r²SCAN+D3 gives pyrite-type NiS₂ a bulk modulus B of 98 GPa. In experiments on NiS2 (Pa-3), the bulk modulus is 109 GPa (vaesite, linear P-V fit to 4 GPa, static compression).
SCAN gives rhombohedral PdCrO₂ [R3̄m] a bulk modulus B of 195 GPa.
HSEsol gives orthorhombic BaV₂O₆·H₂O [P2₁2₁2₁] a bulk modulus B of 35 GPa.
rVV10 gives zircon-type LuPO₄ a bulk modulus B of 153 GPa. Experiment gives it a bulk modulus of 169.3 GPa (Hill average of elastic constants measured by Brillouin scattering).
optB88-vdW gives pyrite FeS₂ [Pa3̄] a bulk modulus B of 153 GPa. Measurements on FeS2 (Pa-3) find a bulk modulus of 142.7 GPa (pyrite, 298 K, adiabatic, from single-crystal constants).
HSE06, Reuss's bound, as under hydrostatic pressure gives rhombohedral GdFe₃(BO₃)₄ [R32] a bulk modulus B of 173 GPa.
r²SCAN0 gives orthorhombic FeSiO₃ [Pbca] a bulk modulus B of 97 GPa. Measurements on FeSiO3 (Pbca) find a bulk modulus of 100 GPa (orthoferrosilite).
r²SCAN, Reuss's bound at 300 K gives hexagonal close-packed Re a bulk modulus B of 380 GPa. When Re (P63/mmc) is measured, the bulk modulus is 372 GPa (298 K, isothermal).
HSEsol gives rock-salt SrTe [Fm-3m] a bulk modulus B of 36 GPa. Experimentally, it has a bulk modulus of 40 GPa (powder, high-pressure X-ray diffraction).
revPBE+D3 predicts that orthorhombic Rb₂CuCl₄ [Cmce] has a bulk modulus B of 16 GPa.
r²SCAN+D3 gives otavite (CdCO₃) [R3̄c] a bulk modulus B of 110 GPa. In the lab, it shows a bulk modulus of 97 GPa.
GGA-PBE gives cubic VN a bulk modulus B of 317 GPa. As measured, VN (B1, Fm-3m) has a bulk modulus of 268 GPa (film on MgO substrate, may not reflect bulk value).
r²SCAN+U, Reuss's bound, as under hydrostatic pressure predicts that tetragonal BaFeSi₄O₁₀ [P4/ncc] has a bulk modulus B of 83 GPa. Measurements on it find a bulk modulus of 62 GPa (gillespite I (tetragonal), single crystal, isothermal, static compression).
PBEsol, Reuss's bound, as under hydrostatic pressure predicts that 2H-GaS has a bulk modulus B of 10 GPa. Measurements on it find a bulk modulus of 37 GPa.
rVV10 gives cubic GdAl₂ [Fd3̄m] a bulk modulus B of 78 GPa. Experimentally, GdAl2 (Fd-3m) has a bulk modulus of 80 GPa.
LDA predicts that perovskite YTiO3 [Pnma] has a bulk modulus B of 214 GPa. When it is measured, the bulk modulus is 163 GPa (GdFeO3-type perovskite, isothermal, from high-pressure compression).
r²SCAN+rVV10 predicts that Zr₂InC MAX phase has a bulk modulus B of 130 GPa. In experiments on Zr2InC (P63/mmc), the bulk modulus is 127 GPa (211 MAX phase, hexagonal, powder, high-pressure XRD in DAC).
HSEsol gives galenobismutite (PbBi₂S₄) a bulk modulus B of 33 GPa. When it is measured, the bulk modulus is 43.9 GPa (galenobismutite, single crystal, single-crystal X-ray diffraction).
RPBE gives Ti2CS [P63/mmc] a bulk modulus B of 168 GPa. In experiments on Ti2CS (P63/mmc), the bulk modulus is 191 GPa (powder, 298 K, high-pressure XRD).
rVV10 predicts that monoclinic MnB₄ [P2₁/c] has a bulk modulus B of 268 GPa. In the lab, it shows a bulk modulus of 254 GPa (monoclinic, Peierls-distorted, synchrotron powder X-ray diffraction in diamond anvil cell).
BEEF-vdW predicts that orthorhombic perovskite CaZrO₃ has a bulk modulus B of 146 GPa. In the lab, CaZrO3 (Pnma) shows a bulk modulus of 154 GPa (high-pressure diffraction).
LAK, Reuss's bound, as under hydrostatic pressure predicts that rhombohedral As (remark: it relaxed far from the starting structure) has a bulk modulus B of 12 GPa. In experiments on it, the bulk modulus is 59 GPa.
revPBE+D3 predicts that Zr₂SnC MAX phase has a bulk modulus B of 143 GPa.
r²SCAN+D4 gives zinc-blende BP [F4̄3m] a bulk modulus B of 172 GPa. In the lab, BP (F-43m) shows a bulk modulus of 173 GPa.
PBEsol, Reuss's bound at 300 K, on the crystal relaxed again in that predicts that rock-salt RbF [Fm3̄m] has a bulk modulus B of 25 GPa. Experiment gives it a bulk modulus of 26.68 GPa (rocksalt, 298 K, isothermal, from compiled elastic constants).
r²SCAN0 gives ScAlO₃ perovskite [Pnma] a bulk modulus B of 243 GPa. Experimentally, it has a bulk modulus of 218 GPa (orthorhombic perovskite, 298 K).
vdW-DF3-opt2 predicts that alpha-Zr has a bulk modulus B of 98 GPa. In experiments on it, the bulk modulus is 91 GPa (hexagonal).
r²SCAN predicts that perovskite KTaO₃ has a bulk modulus B of 209 GPa. Experiment gives it a bulk modulus of 230 GPa.
vdW-DF3-opt2 gives hexagonal MgB₂ a bulk modulus B of 150 GPa. In experiments on MgB2 (P6/mmm), the bulk modulus is 142.5 GPa (ceramic, resonant ultrasound spectroscopy).
r²SCAN+D4 gives tetragonal HoVO₄ [I4₁/amd] a bulk modulus B of 150 GPa. Measurements on it find a bulk modulus of 143 GPa (powder, high-pressure X-ray diffraction in argon).
LAK gives B2 RuAl a bulk modulus B of 207 GPa. When it is measured, the bulk modulus is 208 GPa (polycrystal, experimental column of Table 8).
r²SCAN gives chalcopyrite CuGaSe2 [I-42d] a bulk modulus B of 70 GPa. When CuGaSe2 (I-42d) is measured, the bulk modulus is 71 GPa (chalcopyrite).